| formula | symmetry | method | result | observed |
|---|---|---|---|---|
| CaEu(OH)2I2 | Cm | r2SCAN meta-GGA | electron DOS mass mde 0.20 mₑ; Nc at 300 K 2.3e+18 per cm³; gap to the next-higher conduction band in the same spin channel 0.98 eV; energy offset to the CBM of the other spin channel 0.15 eV; effective hole mass for density of states calculations 17 mₑ; effective density of states at the valence band edge at 300 K 1.7e+21 per cm³ | - |
| CsHfS3 | C2/c | r2SCAN+rVV10 | electron DOS mass mde 3.0 mₑ; Nc at 300 K 1.3e+20 per cm³; energy separation to the next conduction band 0.02 eV; hole mass 9.6 mₑ; effective hole mass for density of states calculations 8.7 mₑ; effective density of states at the valence band edge at 300 K 6.4e+20 per cm³ | - |
| Fe3Al2Si3 | P-1 | r2SCAN meta-GGA | electron DOS mass mde 5.7 mₑ; Nc at 300 K 3.4e+20 per cm³; energy separation to the next conduction band 0.06 eV; hole mass 0.69 mₑ; effective hole mass for density of states calculations 1.3 mₑ; effective density of states at the valence band edge at 300 K 3.6e+19 per cm³ | hole mass 0.7 m_e (polycrystal, 300 K, density-of-states mass from Seebeck coefficient and Hall density) |
| Ba4Cu3TiO9 | Pm-3n | r2SCAN meta-GGA | electron DOS mass mde 4.3 mₑ; Nc at 300 K 2.3e+20 per cm³; gap to the next-higher conduction band in the same spin channel 0.00 eV; hole mass 0.54 mₑ; effective hole mass for density of states calculations 2.6 mₑ; effective density of states at the valence band edge at 300 K 1.1e+20 per cm³ | - |
| BiMg2ScO6 | R3 | r2SCAN meta-GGA | electron DOS mass mde 0.61 mₑ; Nc at 300 K 1.2e+19 per cm³; energy separation to the next conduction band 3.40 eV; hole mass 4.5 mₑ; effective hole mass for density of states calculations 14 mₑ; effective density of states at the valence band edge at 300 K 1.3e+21 per cm³ | - |
| La4Ti5Si4O22 | C2/m | r2SCAN+U | electron DOS mass mde 3.5 mₑ; Nc at 300 K 1.7e+20 per cm³; gap to the next-higher conduction band in the same spin channel 0.34 eV; energy offset to the CBM of the other spin channel 0.03 eV; hole mass 1.2 mₑ; effective hole mass for density of states calculations 2.0 mₑ | - |
| strontium cobalt tungstate | C2/m | r2SCAN+U | electron DOS mass mde 3.1 mₑ; Nc at 300 K 1.4e+20 per cm³; gap to the next-higher conduction band in the same spin channel 0.47 eV; hole mass 4.9 mₑ; effective hole mass for density of states calculations 8.2 mₑ; effective density of states at the valence band edge at 300 K 5.8e+20 per cm³ | - |
| FrFe2Te3 | Cmcm | r2SCAN+rVV10 | electron DOS mass mde 5.8 mₑ; Nc at 300 K 3.5e+20 per cm³; gap to the next-higher conduction band in the same spin channel 0.00 eV; hole mass 1.2 mₑ; effective hole mass for density of states calculations 1.9 mₑ; effective density of states at the valence band edge at 300 K 6.3e+19 per cm³ | - |
| TlPbMnCl5 | C2/c | r2SCAN+U+rVV10 | electron DOS mass mde 1.9 mₑ; Nc at 300 K 6.5e+19 per cm³; gap to the next-higher conduction band in the same spin channel 0.13 eV; hole mass 3.8 mₑ; effective hole mass for density of states calculations 6.1 mₑ; effective density of states at the valence band edge at 300 K 3.7e+20 per cm³ | - |
| Ag2Ga2Te3Se | C2 | r2SCAN+rVV10 | electron DOS mass mde 0.090 mₑ; Nc at 300 K 6.7e+17 per cm³; energy separation to the next conduction band 1.41 eV; hole mass 0.39 mₑ; effective hole mass for density of states calculations 0.46 mₑ; effective density of states at the valence band edge at 300 K 7.8e+18 per cm³ | - |
| Gd3AlO6 | Cmc21 | r2SCAN meta-GGA | electron DOS mass mde 2.2 mₑ; Nc at 300 K 8.2e+19 per cm³; gap to the next-higher conduction band in the same spin channel 0.19 eV; hole mass 2.2 mₑ; effective hole mass for density of states calculations 3.3 mₑ; effective density of states at the valence band edge at 300 K 1.5e+20 per cm³ | - |
| Sr2ErCu2GaO7 | Ima2 | r2SCAN meta-GGA | electron DOS mass mde 2.1 mₑ; Nc at 300 K 7.7e+19 per cm³; gap to the next-higher conduction band in the same spin channel 0.00 eV; hole mass 0.59 mₑ; effective hole mass for density of states calculations 2.3 mₑ; effective density of states at the valence band edge at 300 K 8.9e+19 per cm³ | - |